Calculated properties

WC gives Zr$_{4}$Ni$_{4}$GeSi$_{3}$ in Pm a calculated band gap of 0.00 eV.

DFT (PBEsol) predicts that TiCoBi in F-43m has a formation energy of -0.38 eV/atom.

DFT (PBEsol) gives InGa$_{3}$Al$_{2}$N$_{6}$ in Pm (uniaxial strain ε = -1% along [010]) a mean electron effective mass of 0.18 m_e.

DFT (PBEsol) gives ordered Zr$_{0.5}$Ti$_{0.5}$Si in Pmc2$_{1}$ a density of states within about 0.2 eV of the Fermi level of 0.291 states/eV per atom.

DFT (PBE) predicts that TiMo$_{2}$ in I4/mmm has a calculated band gap of 0.00 eV.

DFT (PBE) gives ordered Ge$_{1.5}$Si$_{1.5}$N$_{4}$ in Pm a calculated band gap of 3.33 eV.

PBE+U predicts that LiPbFe$_{2}$F$_{9}$ in C2/c has a lattice constant a of 6.827 Å, a lattice constant b of 13.81 Å, a lattice constant c of 7.607 Å and a β of the conventional cell of 90.40 °.

HSE03 predicts that a nanosheet of gallium(II) sulfide (at the lattice parameters of GaSe) has a calculated smallest direct gap of 2.118 eV.

r2SCAN+D3(BJ) predicts that La2Ag4PbGa in R-3m has a density of states within about 0.2 eV of the Fermi level of 0.255 states/eV per atom.

EAM (force field) gives alpha-iron (ε = +2.4% along [001], all other strain components zero) an energy relative to the unstrained cell of 5.195 meV/atom and a uniaxial stress, positive in tension of 6.017 GPa.

When unstrained BaZrO3 (cubic perovskite, Pm-3m) is measured, the smallest direct gap is 5.3 eV (Γ-Γ). DFT (PBEsol) gives cubic barium zirconate in Pm-3m ((111)-plane biaxial strain: -2%) a calculated smallest direct gap of 3.186 eV.

DFT (PBE) gives Cr$_{3}$Ge in Pm-3m a volume of 12.3 Å³/atom.

DFT (PBE) gives a nanosheet of Ti$_{3}$Se$_{5}$S (in-plane strain: +1%, biaxial) a calculated band gap of 0.00 eV.

DFT-LDA gives ordered Sn$_{0.5}$Si$_{0.5}$O$_{2}$ in P-6m2 a volume of 21.9 Å³/atom.

MS2 predicts that KPdIn in F-43m (pressurized to 1.5 GPa) has a volume of 26.5 Å³/atom.

DFT-LDA gives GeSiN$_{2}$O in Cm (ε = +3% along [010], all other strain components zero) a hole mass (harmonic mean over directions) of 2.178 m_e.

DFT (PBEsol) gives ScNbSn4 in I422 (-1.5% biaxial strain in the (110) plane) a lattice constant a of 6.995 Å, a lattice constant c of 5.507 Å, a density of 7.553 g/cm³, a mean distance to the nearest neighbour of 2.894 Å, a shortest distance from Sn to its first shell of neighbours of 2.946 Å and a longest distance from Sn to its first shell of neighbours of 3.760 Å.

DFT-LDA gives RbLiCuBr$_{4}$ in I-4m2 a density of states within about 0.2 eV of the Fermi level of 0.412 states/eV per atom.

PBE+D3(BJ) predicts that Mg$_{2}$PCl in R3m has a density of 1.958 g/cm³, a mean distance to the nearest neighbour of 2.451 Å, a lattice constant a of 4.218 Å, a lattice constant c of 19.00 Å and a mean distance from the Cl site to its 3 nearest neighbours of 2.612 Å.

DFT (r2SCAN) gives Zr$_{3}$TaC$_{4}$ in Pm-3m a density of states within about 0.2 eV of the Fermi level of 0.192 states/eV per atom, a Young's modulus (Hill average) of 469.3 GPa, an elastic constant C11 of 537.9 GPa, an elastic constant C12 of 117.0 GPa and an elastic constant C44 of 187.2 GPa.

GFN1-xTB (tight binding) predicts that rutile titanium dioxide in P4$_{2}$/mnm has a lowest optical phonon at the zone centre (negative if imaginary) of -175.9 cm⁻¹.

PBE+U predicts that Hf3SnO8 in Pm-3m has a mean electron effective mass of 0.28 m_e.

PBE+D3(BJ) predicts that ordered SnS$_{0.5}$Se$_{1.5}$ in P3m1 has a shear modulus (Hill average) of 20.40 GPa, a Young's modulus (Hill average) of 51.10 GPa, an elastic constant C11 of 107.6 GPa, an elastic constant C12 of 29.54 GPa and an elastic constant C13 of 16.51 GPa.

In experiments on Sr2Mn2O5 (Pbam), the ordered moment is 3.44 μB (for Mn, at 20 K, by neutron diffraction, on a powder). PBE0 gives Sr$_{2}$Mn$_{2}$O$_{5}$ in Pbam (FM ordering) a largest spin moment on one atom of 3.670 μB.

DFT (PBE) predicts that CsRbLi4Cl6 in C2/m has a volume of 24.5 Å³/atom.

When PdFe (CuAuI type, P4/mmm) is measured, the ordered moment is 2.85 μB (for Fe). DFT (PBE) gives PdFe in Pm-3m (remark: not the ground state) a density of states within about 0.2 eV of the Fermi level of 1.330 states/eV per atom, a mean Fermi velocity of 3.012 10⁵ m/s, a spin polarisation near the Fermi level of -78.44 % and a largest spin moment on one atom of 3.301 μB.

PBE+U predicts that Gd3Pd2Si3 in Cmcm has a lattice constant a of 4.280 Å, a lattice constant b of 10.62 Å and a lattice constant c of 14.25 Å.

r2SCAN+SOC gives a nanosheet of gallium selenide an ionization energy of 6.02 eV.

DFT (PBE) predicts that Ti in P6/mmm has a density of states within about 0.2 eV of the Fermi level of 0.980 states/eV per atom and a mean Fermi velocity of 2.190 10⁵ m/s.

SCAN predicts that BaSr$_{2}$Sn$_{3}$O$_{9}$ in P4/mmm has a calculated smallest direct gap of 2.611 eV.

DFT (PBE) predicts that Ag$_{2}$Cu$_{3}$AuSn$_{2}$ in Pm ((001)-plane biaxial strain: -1%) has a calculated band gap of 0.00 eV.

DFT (PBE) predicts that NiAuSn8 in C222 (-2% biaxial strain in the (001) plane) (remark: doubtful) has a density of states within about 0.2 eV of the Fermi level of 0.408 states/eV per atom and an energy relative to the unstrained cell of 7.575 meV/atom.